DFT results

tetragonal Cu$_{4}$AgAl$_{5}$ [P4/mmm]
functional: PBEsol
D$_{calc}$: 6.040 g/cm³
⟨d$_{NN}$⟩: 2.604 Å
a-axis length: 2.804 Å
length of lattice vector c: 17.38 Å
average Ag-site bond length (8 nearest neighbors): 2.830 Å

monoclinic WAlO$_{4}$ [C2/m]
functional: PBEsol
E$_{form}$: -2.58 eV per atom

orthorhombic MnCo$_{2}$Zn$_{3}$ [Cmmm], (001) in-plane biaxial strain of +0.5%
functional: r2SCAN
density of states N(E) averaged over approximately E$_{F}$ ± 0.2 eV: 0.486 states/eV per atom
DOS spin polarization near E$_{F}$: -50.35 %
largest local magnetic moment (spin contribution): 3.453 μB

C12H8AgN5O3 [C2]
functional: HSE06+D3
mean atomic volume: 11.2 Å³ per atom
measured: volume = 11.46 Å³/atom (293 K, diffraction)

Ir4AuSn5 [P4/mmm]
functional: BEEF-vdW
remark: doubtful
density of states N(E) averaged over approximately E$_{F}$ ± 0.2 eV: 0.606 states/eV per atom

Cu2ZnSiS2Se2 [Fmm2]
functional: HLE16
relative permittivity ε$_{r}$ (electronic contribution, averaged over directions): 5.546
n$_{avg}$ (long-wavelength limit, mean over directions): 2.355

orthorhombic Mn$_{5}$Ru [Amm2]
functional: r2SCAN
mean atomic volume: 11.0 Å³ per atom

orthorhombic ZrRhPdPt [Pmmm]
functional: PBEsol
lowest ω$_{opt}$(Γ) (< 0 if imaginary): 132.6 1/cm

rhombohedral RbBrF$_{2}$ [R$\bar{3}$m]
functional: SevenNet-l3i5 (machine-learned potential)
remark: doubtful: it relaxed to a cell whose proportions differ from the given one's by over 8%
elastic constant C$_{44}$: 1.04 GPa
Poisson's ratio ν$_{H}$ in the Hill approximation: 0.415
v$_{L}$ (polycrystal): 2.334 km/s
aggregate shear-wave velocity V$_{S}$: 0.888 km/s
Debye temperature Θ$_{D}$ from the average sound velocity: 99.50 K

orthorhombic Co$_{4}$Ni [Immm], (100) in-plane biaxial strain of -1%
functional: PBEsol
density of states N(E) averaged over approximately E$_{F}$ ± 0.2 eV: 1.085 states/eV per atom
DOS spin polarization near E$_{F}$: -72.11 %
largest local magnetic moment (spin contribution): 1.611 μB
average in-plane normal stress (+ tensile, − compressive): -4.896 GPa

monoclinic Ti$_{6}$C$_{3}$N$_{2}$ [C2/m], under biaxial strain of -3% in the (010) plane, other dimensions fixed
functional: r2SCAN
⟨d$_{NN}$⟩: 2.035 Å
d$_{min}$(C–first shell): 2.002 Å
longest C–neighbour distance in the first coordination sphere: 2.147 Å

Ag5Zn3 [P2/m]
functional: r2SCAN
Debye temperature Θ$_{D}$ from the average sound velocity: 229.9 K

ZrPd2Ga [P63/mmc]
functional: r2SCAN
density of states N(E) averaged over approximately E$_{F}$ ± 0.2 eV: 0.570 states/eV per atom

monoclinic TiNi$_{2}$Al$_{5}$ [P2/m]
functional: rMS-RPBEl
calculated bandgap energy: 0.00 eV

TaPtNi2 [P4/mmm]
functional: EAM (force field)
mean atomic volume: 13.1 Å³ per atom

orthorhombic Ru$_{3}$Al$_{2}$Si [Cmmm]
functional: optB86b-vdW
remark: doubtful: it includes the strain energy of another functional's geometry
E$_{form}$: -0.67 eV per atom

Sc3AuIn2 [P4/mmm]
functional: MACE-MPA-0 (machine-learned potential)
mean atomic volume: 21.8 Å³ per atom

Ca3Ga4Sn2 [C2/m]
functional: r2SCAN
density of states N(E) averaged over approximately E$_{F}$ ± 0.2 eV: 0.252 states/eV per atom

orthorhombic ZnGaF$_{5}$ [Immm]
functional: PET-MAD-S 1.6+D3(BJ) (machine-learned potential)
lowest ω$_{opt}$(Γ) (< 0 if imaginary): -36.05 1/cm

SnTe [P21/m]
functional: M06-SX
calculated minimum direct band gap: 1.074 eV
measured: SnTe (NaCl type, Fm-3m): band gap = 0.18 eV (300 K)

monoclinic TaWCr$_{2}$C$_{4}$ [C2/m]
functional: PBEsol
calculated bandgap energy: 0.00 eV

trigonal V$_{2}$Nb$_{3}$MoC$_{4}$ [P3m1]
functional: rMS-RPBEl
mean atomic volume: 12.2 Å³ per atom

zinc-blende copper monobromide
functional: PET-MAD-S 1.6 (machine-learned potential)
mean atomic volume: 22.5 Å³ per atom
measured: volume = 23.03 Å³/atom (diffraction)

triclinic C$_{9}$H$_{5}$N [P$\bar{1}$]
functional: HISS
remark: doubtful
hole effective mass (harmonic mean over directions): 3.090 m0

rhombohedral ordered Mg$_{0.25}$Cd$_{0.25}$Zn$_{0.5}$O [R3m], under uniaxial strain of -1% in the [0001] direction
functional: PBEsol
calculated minimum direct band gap: 0.434 eV

TiCo3Pd5 [Imm2]
functional: r2SCAN
magnetic moment: 0.66 μ_B/atom

monoclinic Fe$_{9}$CoPt$_{2}$ [C2/m]
functional: EAM (force field)
remark: without LO-TO splitting
top zone-centre optical mode: 323 1/cm

tetragonal dimanganese phosphide [I4/mcm]
functional: WC
remark: doubtful: it includes the strain energy of another functional's geometry
E$_{form}$: -0.38 eV per atom

C11b Cr$_{2}$Al [I4/mmm], under an applied pressure of 2 GPa
functional: HLE17
density of states N(E) averaged over approximately E$_{F}$ ± 0.2 eV: 0.792 states/eV per atom
average Fermi velocity: 2.928 10⁵ m/s

tetragonal CsNa$_{2}$VSe$_{4}$ [I$\bar{4}$2m]
functional: N12-SX
calculated minimum direct band gap: 2.057 eV

Hf5SnN8 [F-43m]
functional: PBEsol
remark: without LO-TO splitting
top zone-centre optical mode: 783 1/cm

monoclinic CoRu$_{5}$Sn$_{6}$ [C2/m]
functional: SevenNet-l3i5 (machine-learned potential)
lowest ω$_{opt}$(Γ) (< 0 if imaginary): 46.94 1/cm